Simulation summary

Compound, Space group, System, Functional, Theoretical min. direct gap [eV], measured
SrHfO3, No. 74, +1% strain applied along the [100] axis, HSE06@PBE, 5.962, "SrHfO3 (Pnma): band gap = 6.1 eV (film, spectroscopic ellipsometry)"